DFT results

antifluorite rubidium sulfide in Fm-3m (-1.6% (001) biaxial strain) was studied in PBEsol, where its compression modulus equals 20 GPa. FeSeS in P2/m ((1,1) superlattice) was studied in PET-OMat-S (machine-learned potential), where its compression modulus equals 126 GPa. In the lab, VSi2 (P6222) shows a bulk modulus of 167.2 GPa (single crystal, Hill average of measured single-crystal elastic constants). Within PET-OMAD-S (machine-learned potential), C40 vanadium disilicide in P6_222 is found to have a compression modulus of 176 GPa. As measured, SiO2 (α-cristobalite, P41212) at ambient pressure has a bulk modulus of 16.4 GPa (298 K, adiabatic). Within PET-OMAD-S (machine-learned potential), alpha-cristobalite silica (1.5 GPa) is found to have a compression modulus of 18 GPa. As measured, SnO2 (P42/mnm) has a bulk modulus of 218 GPa (rutile, K' fixed at 7). cassiterite (tin dioxide) was studied in PBEsol, where its compression modulus equals 192 GPa. Within PET-OMAD-S (machine-learned potential), SrCd2As2 (strontium cadmium arsenide) in P-3m1 is found to have a compression modulus of 52 GPa. In the lab, NaCl (cubic, Fm-3m) at ambient pressure shows a bulk modulus of 25 GPa (polycrystal, 293 K). NaCl (sodium chloride) (2 GPa) was studied in PET-OMAD-S (machine-learned potential), where its compression modulus equals 35 GPa. Within PET-OMAD-S (machine-learned potential), NbFeAs (niobium iron arsenide) in F-43m is found to have a compression modulus of 176 GPa. CaZnC2O6 in R-3 was studied in PET-OMAD-S (machine-learned potential), where its compression modulus equals 97 GPa. Ti3NbN4 (titanium niobium nitride) in P4/mmm was studied in GFN1-xTB (tight binding), where its compression modulus equals 250 GPa. Within PBEsol, LaRh2Si2 (lanthanum rhodium silicide) in I4/mmm is found to have a compression modulus of 144 GPa. In experiments on CdTe (F-43m), the bulk modulus is 42.1 GPa. wurtzite CdTe in P63mc was studied in bond-order (force field), where its compression modulus equals 37 GPa. As measured, Bi (R-3m) has a bulk modulus of 31.3 GPa (293 K). Within PBEsol, rhombohedral bismuth is found to have a compression modulus of 39 GPa. CsCl-type YIn was studied in LDA, where its compression modulus equals 71 GPa. Within PET-OMat-S (machine-learned potential), BAl2PAs2 in P3m1 is found to have a compression modulus of 84 GPa. Pb4SeS3 in Pm-3m was studied in PET-OMAD-S (machine-learned potential), where its compression modulus equals 53 GPa. In experiments on Na2S (antifluorite, Fm-3m) at ambient pressure, the bulk modulus is 49.4 GPa (isothermal, literature value used as model input). Within PBEsol, antifluorite sodium sulfide (3 GPa) is found to have a compression modulus of 42 GPa. Within PBE, Cs2ICl in P4/mmm is found to have a compression modulus of 17 GPa. Experimentally, LaCuO2 (R-3m) has a bulk modulus of 154 GPa (delafossite, rhombohedral, powder, high-pressure XRD). 3R-LaCuO2 was studied in PET-OMAD-S (machine-learned potential), where its compression modulus equals 115 GPa. Within PET-MAD-S 1.6 (machine-learned potential), Ba2MgWSe6 (barium magnesium tungsten selenide) in Fm-3m is found to have a compression modulus of 58 GPa. ScAuSi in F-43m was studied in PBEsol, where its compression modulus equals 118 GPa. CaIrSi3 (calcium iridium silicide) in I4mm was studied in PET-OMAD-S (machine-learned potential), where its compression modulus equals 109 GPa. W2NbC3 (tungsten niobium carbide) in P-6m2 was studied in PBEsol, where its compression modulus equals 363 GPa. Experimentally, ZnO (Fm-3m) has a bulk modulus of 194 GPa (powder, 300 K, high-pressure X-ray diffraction). rock-salt zinc oxide in Fm-3m was studied in PBEsol, where its compression modulus equals 188 GPa. Within PET-OMAD-S (machine-learned potential), Sr3CaF8 in Pm-3m is found to have a compression modulus of 74 GPa. Within PBEsol, In3BSb4 in P-43m is found to have a compression modulus of 52 GPa. InBNP in P3m1 was studied in PET-OMAD-S (machine-learned potential), where its compression modulus equals 131 GPa. NbAlC (niobium aluminum carbide) in P4/nmm was studied in PET-MAD-S 1.6 (machine-learned potential) (remark: doubtful: the cell is unstable against strain in DFT), where its compression modulus equals 190 GPa. In the lab, PbTe (Fm-3m) shows a bulk modulus of 41.3 GPa (cubic, from single-crystal elastic constants). rock-salt PbTe in Fm-3m was studied in PBE, where its compression modulus equals 39 GPa. Experiment gives unstrained MgH2O2 (brucite, P-3m1) a bulk modulus of 40 GPa (298 K). Within PBE+D3(BJ), brucite (MgH2O2) (sheared by +2.4% between the [11-20] and [1-100] axes) is found to have a compression modulus of 56 GPa. Measurements on Ir (Fm-3m) find a bulk modulus of 358 GPa (298 K). Within PBEsol, Ir (iridium) is found to have a compression modulus of 387 GPa. In experiments on CaMgSi2O6 (clinopyroxene, C2/c), the bulk modulus is 113 GPa (elasticity measurement). Within PBEsol, CaMgSi2O6 (calcium magnesium metasilicate) in R-3 is found to have a compression modulus of 133 GPa.